Computed values

SiC: 4H-SiC with 3 N added and 1 C removed, structure e80cc3 was studied in PBEsol, where its energy referenced to the starting point equals -1.09 eV.

Within r²SCAN+rVV10, the (010) surface plane of BrO3PbV in Pca21, #29 is found to have a semilocal ionisation potential IP = E_vac − EV of 7.15 eV and an E_vac − E_CBM (semilocal DFT) of 5.61 eV.

Within PBEsol ΔSCF, scaled to measurement, AlLi3S4Sr in P21/m, #11 is found to have an estimated position of the lowest-energy 4f–5d absorption of trivalent cerium of 2.98 eV.

Mg3Sc in Amm2, #38 was studied in DFT (r2SCAN), where its theoretical bandgap equals 0.00 eV.

Within PBE, Sc/(AlN)_13/GaN (ε = +0%, In in channel layer 3) (remark: planes in order from the GaN) is found to have a sheet carrier density ns of 41.6 10¹²/cm², an avg. barrier height of 1.33 eV, a smallest buckling of any nitride plane of 0.57 angstrom, a depth of the electron gas of 5.68 angstrom and a sub-band separation of 1.00 eV.

Within DFT (r2SCAN), the (100) surface plane of Cl16CuF16K7Sc8 in Fmm2, #42 is found to have a surface energy γ of 0.39 J m⁻².

The (01-15) surface plane of β-B2Mo was studied in r²SCAN+rVV10, where its workfunction equals 4.52 eV.

Fe2TlP2 in I4/mmm was studied in DFT (r2SCAN), where its maximum on-site magnetic moment equals 2.38 μ_B, its saturation magnetic polarisation Js equals 0.00 T, its absolute DOS spin polarization at EF equals 0.0 % and its energetic preference for ferromagnetism over the lowest-lying alternative ordering equals -181.1 meV per magnetic atom.

Within DFT (r2SCAN), AsGeInO6 in P312, #149 is found to have a magnetic moment of 0.00 μB per atom.

Within HSE06+D3, PbSnP2S6 in P21 is found to have a heat of formation of -0.48 eV per atom.

Within DFT (PBE), Cu4Rb3Se4 in C2/m, #12 is found to have a magnetic moment of 0.00 μB per atom.

the H–Si–Si–Cl surface dimer under +1% strain was studied in DFT (PBE), where its strain plus steric repulsion energy equals 0.04 eV per dimer and its IP equals 5.26 eV.

Within DFT (r2SCAN), CN4Si2 in Aea2, #41 is found to have a heat of formation of -0.77 eV per atom.

Within DFT (PBE), the (111) surface plane of B2 OsTi in Pm-3m, #221 is found to have a surface energy γ of 3.23 J m⁻².

LaPtSi in I41md was studied in DFT (r2SCAN), where its crystallographic density Dx equals 9.02 g/cc, its energy relative to competing phases equals -62 meV per atom, its cohesive energy (E_coh) equals 6.01 eV per atom and its density of states at the Fermi energy equals 0.63 per eV per atom.

Within DFT (r2SCAN), In5La9Ru4 in I4/mmm, #139 is found to have a theoretical bandgap of 0.00 eV.

FOSc in Pca21, #29 was studied in DFT (r2SCAN), where its average volume per atom equals 11.2 Å³/atom. Experimentally, FOSc (P21/c) has a volume of 11.46 Å³/atom (diffraction).

Br2CsF in P4/mmm, #123 was studied in DFT (r2SCAN), where its electronic part of the relative permittivity at the r²SCAN level equals 3.31.

Cs3BrCl2 in P4/mmm was studied in r²SCAN+rVV10, where its magnetic moment equals 0.00 μB per atom.

cubic Br6Cs2Sn (ion: Br, by: vacancy, directions: 1) was studied in r²SCAN+rVV10 (on a learned potential's structures, which DFT didn't relax again where its forces were small, with any size correction from that potential's own relaxations), where its activation energy for bromine vacancy hopping equals 1.15 eV.

Si: the Si(001) surface with 1 N, 3 P and 2 H added, and 3 Si removed, structure b9956e was studied in PBEsol, where its energy referenced to the starting point equals 0.04 eV.

CuLa3O5 in Pm, #6 was studied in DFT (r2SCAN), where its crystallographic density Dx equals 5.92 g/cc, its energy relative to competing phases equals 41 meV per atom and its cohesive energy (E_coh) equals 6.45 eV per atom.

Within DFT (r2SCAN), the (100) surface plane of AuSc in Pm-3m, #221 is found to have a surface energy γ of 1.59 J m⁻².

The (010) surface plane of Ag3Sb in Pmmn, #59 was studied in DFT (r2SCAN), where its surface energy γ equals 0.55 J m⁻².